DFT results

compound, space group, case, functional, result, expt.
AmSb, "R-3m, #166", -, DFT-PBEsol, lattice parameter along the a axis 4.392 Å; mass per unit volume 10.07 g/cm³; mean nearest-neighbour distance 3.110 Å, -
Rh5Ge, "C2/m, #12", at 9 GPa, DFT-r2SCAN, lattice parameter along the a axis 4.617 Å; unit cell dimension b 8.032 Å; c-axis lattice parameter 4.591 Å; mass per unit volume 12.14 g/cm³; mean nearest-neighbour distance 2.646 Å; shortest Ge–X distance (X in the first shell) 2.646 Å, -
A15 PdV3, -, under uniaxial strain of +1.5% in the [111] direction, DFT-r2SCAN, lattice parameter along the a axis 4.788 Å; mass per unit volume 7.844 g/cm³; mean nearest-neighbour distance 2.462 Å; shortest V–X distance (X in the first shell) 2.394 Å; longest V bond length in the first coordination shell 2.969 Å; mean ε_trans -0.520 %, "unstrained PdV3 (Cr3Si type, Pm-3n): a = 4.816 Å"
Ga4Ni2CoCa, "R-3m, #166", (10-10)-plane biaxial strain: +0.75%, DFT-r2SCAN, lattice parameter along the a axis 3.993 Å; c-axis lattice parameter 27.19 Å; mass per unit volume 6.531 g/cm³; mean nearest-neighbour distance 2.518 Å; shortest Co–X distance (X in the first shell) 2.471 Å; longest Co bond length in the first coordination shell 2.487 Å, -
Hf2Y4As5P, "Cm, #8", under uniaxial strain of -2.4% in the [010] direction, DFT-r2SCAN, lattice parameter along the a axis 21.00 Å; unit cell dimension b 3.879 Å; c-axis lattice parameter 6.918 Å; mass per unit volume 7.000 g/cm³; mean nearest-neighbour distance 2.764 Å; shortest Y–X distance (X in the first shell) 2.818 Å, -
kyanite (Al2SiO5), "P-1, #2", (100)-plane biaxial strain: -3.6%, DFT-r2SCAN, lattice parameter along the a axis 5.660 Å; unit cell dimension b 6.866 Å; c-axis lattice parameter 7.568 Å; mass per unit volume 3.872 g/cm³; mean nearest-neighbour distance 1.693 Å; shortest Al–X distance (X in the first shell) 1.779 Å, "Al2SiO5 (P-1): a = 7.126, b = 7.852, c = 5.572 Å (single crystal, single-crystal X-ray diffraction, on the paper's own axes); unstrained Al2SiO5 (kyanite, P-1): density 3.6 g/cm³ (from specific gravity)"
Nb4Al, Fmmm, -0.75% uniaxial strain along [001], DFT-r2SCAN, lattice parameter along the a axis 3.414 Å; unit cell dimension b 4.446 Å; c-axis lattice parameter 23.01 Å; mass per unit volume 7.580 g/cm³; mean nearest-neighbour distance 2.789 Å; shortest Nb–X distance (X in the first shell) 2.780 Å, -
VWTa2Te8, "P3m1, #156", (0001)-plane biaxial strain: -1.6%, r2SCAN+rVV10, lattice parameter along the a axis 3.578 Å; c-axis lattice parameter 28.34 Å; mass per unit volume 8.547 g/cm³; mean nearest-neighbour distance 2.747 Å; shortest V–X distance (X in the first shell) 2.703 Å; longest V bond length in the first coordination shell 2.703 Å, -
Ca2Au4GaGe3, P-4m2, at 8 GPa, DFT-r2SCAN, lattice parameter along the a axis 4.182 Å; c-axis lattice parameter 10.77 Å; mass per unit volume 10.18 g/cm³; mean nearest-neighbour distance 2.630 Å; shortest Au–X distance (X in the first shell) 2.426 Å; longest Au bond length in the first coordination shell 2.563 Å, -
InRhCe, "P-62m, #189", (0001)-plane biaxial strain: +0.75%, DFT-r2SCAN, lattice parameter along the a axis 7.632 Å; c-axis lattice parameter 3.903 Å; mass per unit volume 9.054 g/cm³; mean nearest-neighbour distance 2.870 Å; shortest Rh–X distance (X in the first shell) 2.742 Å; longest Rh bond length in the first coordination shell 3.019 Å, "unstrained InRhCe (Fe2P type, P-62m): a = 7.547, c = 4.05 Å"
AlNiLa, "C2/m, #12", -, DFT-r2SCAN, lattice parameter along the a axis 11.40 Å; unit cell dimension b 4.349 Å; c-axis lattice parameter 5.152 Å; mass per unit volume 5.955 g/cm³; mean nearest-neighbour distance 2.529 Å; lattice parameter β (conventional cell) 101.2 °, -
Pd4TiSc3, "I4/mmm, #139", (001)-plane biaxial strain: +1%, DFT-r2SCAN, lattice parameter along the a axis 4.675 Å; c-axis lattice parameter 12.86 Å; mass per unit volume 7.190 g/cm³; mean nearest-neighbour distance 2.810 Å; shortest Pd–X distance (X in the first shell) 2.793 Å; longest Pd bond length in the first coordination shell 3.373 Å, -
Cd2Hg3S5, R3m, +1.2% uniaxial strain along [1-100], DFT-HSE06, lattice parameter along the a axis 4.216 Å; c-axis lattice parameter 51.05 Å; mass per unit volume 6.315 g/cm³; mean nearest-neighbour distance 2.561 Å; shortest Hg–X distance (X in the first shell) 2.567 Å; longest Hg bond length in the first coordination shell 2.572 Å, -
Zn4Sc3Si2, "P-62m, #189", -, DFT-r2SCAN, lattice parameter along the a axis 6.461 Å; c-axis lattice parameter 4.087 Å; mass per unit volume 5.087 g/cm³; mean nearest-neighbour distance 2.605 Å, -
GaIn2Zn2Ge, "P1, #1", (001)-plane biaxial strain: -1.6%, DFT-r2SCAN, lattice parameter along the a axis 3.997 Å; unit cell dimension b 5.191 Å; c-axis lattice parameter 6.349 Å; mass per unit volume 7.139 g/cm³; mean nearest-neighbour distance 2.658 Å; shortest Ga–X distance (X in the first shell) 2.642 Å, -
AgAuBr5, "C2/m, #12", (100)-plane biaxial strain: -0.8%, r2SCAN+D3(BJ), lattice parameter along the a axis 12.02 Å; unit cell dimension b 5.104 Å; c-axis lattice parameter 7.718 Å; mass per unit volume 5.304 g/cm³; mean nearest-neighbour distance 2.475 Å; shortest Au–X distance (X in the first shell) 2.440 Å, -
TaNbPd6, P21/m, at 2 GPa, DFT-r2SCAN, lattice parameter along the a axis 4.852 Å; unit cell dimension b 4.558 Å; c-axis lattice parameter 10.98 Å; mass per unit volume 12.48 g/cm³; mean nearest-neighbour distance 2.741 Å; shortest Ta–X distance (X in the first shell) 2.736 Å, -
Pt3PdSe8, "R-3, #148", (0001)-plane biaxial strain: +1.6%, DFT-r2SCAN, lattice parameter along the a axis 8.924 Å; c-axis lattice parameter 10.47 Å; mass per unit volume 9.130 g/cm³; mean nearest-neighbour distance 2.549 Å; shortest Se–X distance (X in the first shell) 2.532 Å; longest Se bond length in the first coordination shell 2.836 Å, -
epsilon1-Cu3Ge, Pmmn, +2% biaxial strain in the (001) plane, DFT-r2SCAN, lattice parameter along the a axis 4.263 Å; unit cell dimension b 5.341 Å; c-axis lattice parameter 4.430 Å; mass per unit volume 8.669 g/cm³; mean nearest-neighbour distance 2.552 Å; shortest Cu–X distance (X in the first shell) 2.542 Å, Cu3Ge (Pmmn): a = 4.2 Å (on the paper's own axes)
Ta3SBr7, "Cm, #8", under uniaxial strain of +3% in the [010] direction, r2SCAN+D3(BJ), lattice parameter along the a axis 12.18 Å; unit cell dimension b 7.300 Å; c-axis lattice parameter 8.768 Å; mass per unit volume 6.728 g/cm³; mean nearest-neighbour distance 2.555 Å; shortest Ta–X distance (X in the first shell) 2.391 Å, -
W2Ir3Co3, P-6m2, -, DFT-PBEsol, lattice parameter along the a axis 5.352 Å; c-axis lattice parameter 4.184 Å; mass per unit volume 17.93 g/cm³; mean nearest-neighbour distance 2.595 Å, -
LaYO3, Imma, -, DFT-HSE06, lattice parameter along the a axis 5.996 Å; unit cell dimension b 8.675 Å; c-axis lattice parameter 5.906 Å; mass per unit volume 5.963 g/cm³; mean nearest-neighbour distance 2.256 Å; shortest La–X distance (X in the first shell) 2.311 Å, -
Ga2BaSe4, "Cccm, #66", -, DFT-r2SCAN, lattice parameter along the a axis 6.301 Å; unit cell dimension b 11.40 Å; c-axis lattice parameter 11.46 Å; mass per unit volume 4.780 g/cm³; mean nearest-neighbour distance 2.553 Å; shortest Ba–X distance (X in the first shell) 3.390 Å, "density 4.78 g/cm³ (SrAl2Se4 type, directly measured density)"
Heusler Co2FeGe, "Fm-3m, #225", -, DFT-r2SCAN, lattice parameter along the a axis 5.702 Å; mass per unit volume 8.825 g/cm³; mean nearest-neighbour distance 2.469 Å; shortest Fe–X distance (X in the first shell) 2.469 Å; longest Fe bond length in the first coordination shell 2.469 Å, "a = 5.751 Å (polycrystal, XRD)"